Calculated properties

LaSeCl in Pmmn / PET-OMat-S+D3(BJ) (machine-learned potential) (remark: without LO-TO splitting) / highest zone-center phonon: 199 cm-1
monoclinic AgCNS, -1.5% uniaxial strain along [100] / HSE / theoretical band gap: 3.53 eV [measured: AgCNS (C2/c): band gap = 3.4 eV (powder, nanostructure, diffuse reflectance)]
TaMoAsBi in Imm2, No. 44 / optPBE-vdW / volume: 22.1 Å³/atom
CIAs in Pmmn, No. 59 / r²SCAN+D3(BJ) / theoretical smallest direct gap: 2.779 eV
cubic Laves phase PuRh2 / SOGGA / density of states within about 0.2 eV of the Fermi level: 2.405 states/eV per atom / spin polarisation near the Fermi level: 80.04 % / largest spin moment on one atom: 4.952 μB
ordered CsBa0.5Sr0.5TeF in P4mm, No. 99, at 4.5 GPa / evGW0@PBEsol / theoretical smallest direct gap: 2.438 eV
Ba2Ag4InSi3 in P-4m2, No. 115 / LDA / density of states within about 0.2 eV of the Fermi level: 0.475 states/eV per atom
BaZnSb2 in P4/nmm, No. 129 / HSE12s / volume: 30.4 Å³/atom
C8H4N2Se2 in P21/c / HSE06+D3 / theoretical smallest direct gap: 3.722 eV / hole mass (harmonic mean over directions): 3.076 m_e
CsLaCdTe3 in Cmcm, No. 63, +0.75% uniaxial strain along [100] / GGA-PBEsol / volume: 38.7 Å³/atom [measured: unstrained CsLaCdTe3 (Cmcm): volume = 39.28 Å³/atom (293 K, diffraction)]
wurtzite zinc polonide, +3% biaxial strain in the (0001) plane, other dimensions held / BLYP / energy relative to the unstrained cell: 12.72 meV/atom / mean in-plane stress, positive in tension: 1.868 GPa
Ni3Au2Ga2 in R-3m, No. 166 / HSE (remark: without LO-TO splitting) / highest zone-center phonon: 251 cm-1